Calculated properties

r2SCAN+U run on monoclinic Ag₃Mn₄O₈ in P2/m finished: formation energy = -1.5 eV per atom
r²SCAN run on tetragonal Tl₂Te₃ in I4₁md finished: calculated electronic band gap = 0.8 eV [measured: Tl2Te3 (C2/c): band gap 0.68 eV]
r²SCAN run on tetragonal BaCaIrH₅ in P4/nmm finished: formation energy = -0.7 eV per atom
r²SCAN run on monoclinic ordered MnRh₂Se₁.₅S₂.₅ in Cm finished: average volume per atom = 19 Å^3/atom
HSE run on Rb2Pd3S4 in Fmmm finished: calculated direct gap Eg^dir = 2.28 eV
r2SCAN+U run on tetragonal Mn₂VF₆ in P4₂/mnm finished: max. atomic moment = 4.26 Bohr magnetons, net magnetization = 0.00 T, energy by which FM order is favored over the best competing order = -12 meV per magnetic atom
DD-r2SCANH with spin-orbit coupling run on perovskite YGaO₃ finished: calculated electronic band gap = 6.9 eV
r2SCAN+U run on orthorhombic MgMnFeCl₆ in Pnn2 finished: average volume per atom = 22 Å^3/atom
GGA-PBE run on Ta3OsCu2Si3 in Amm2 finished: average volume per atom = 15 Å^3/atom
r2SCAN+U run on orthorhombic BaFe₂O₄ in Ama2 finished: average volume per atom = 16 Å^3/atom [measured: BaFe2O4 (Cmc21): volume 15.40 Å³/atom (diffraction)]
r²SCAN run on orthorhombic ordered Cs₀.₅K₀.₅O in Imm2 finished: magnetic moment per atom = 0.0 Bohr magnetons per atom
a learned potential, harmonic, on a structure that the potential relaxed and DFT didn't run on orthorhombic BaSrSnO₄ in Cmcm finished: frequency of the softest zone-centre optic mode with a machine-learning interatomic potential (negative when imaginary) = -40 cm⁻¹, highest Γ-point phonon frequency without LO-TO splitting (machine-learning potential) = 785 cm⁻¹, phonon ω_min over cell-doubling q (ML potential, < 0 if imaginary) = -63 cm⁻¹, wavenumber of the largest imaginary mode from a machine-learned force field (written as negative, 0 if absent) = -63 cm⁻¹, upper limit of the phonon spectrum predicted by an ML potential = 786 cm⁻¹
HSE06+D3 run on triclinic NbSe₂Br₂ in P-1 finished: calculated electronic band gap = 1.8 eV
r2SCAN+rVV10 run on monoclinic ordered TaTe₀.₅Se₁.₅ in Pm (remark: the magnetic order is undecided) finished: max. atomic moment = 0.15 Bohr magnetons, net magnetization = 0.00 T, magnitude of the spin polarization at the Fermi level = 0.0 %, energy by which FM order is favored over the best competing order = -2 meV per magnetic atom
GGA-PBE run on orthorhombic EuNiIn₂ in Cmcm finished: max. atomic moment = 6.71 Bohr magnetons, net magnetization = 0.90 T, magnitude of the spin polarization at the Fermi level = 46 %, energy by which FM order is favored over the best competing order = 7 meV per magnetic atom
r2SCAN+U run on tetragonal Cs₄Tl₃Ni₂F₁₁ in I4/mmm finished: average volume per atom = 20 Å^3/atom